Computed values

Q: What does PET-MAD-S 1.6 (machine-learned potential) give for hcp Mg (P63/mmc)?
A: The cell volume per atom is 23 Å^3/atom.
Measurements on it find a volume of 23.79 Å³/atom (diffraction).